- RuTiTe (F4̄3m): DFT-PBEsol B0 162 GPa
- Cu₂Bi₂YO₄ (I4/mmm): r²SCAN+rVV10 B0 76 GPa
- Zr8Ge3Si12P (Pmm2): DFT (r2SCAN) B0 127 GPa
- CuY₂CsTe₂Se₂ (P3m1): r²SCAN+rVV10 B0 44 GPa
- WBiCsO₆ (Imma): r²SCAN+U B0 106 GPa
- V₃TaC (Pnma): DFT (r2SCAN) B0 247 GPa
- Y2SiO5 (P21/c): DFT (r2SCAN) B0 151 GPa [expt.: Y2SiO5 (C2/c): bulk modulus = 108 GPa (polycrystal, impulse excitation)]
- HgAg (Pmma): DFT (r2SCAN) B0 75 GPa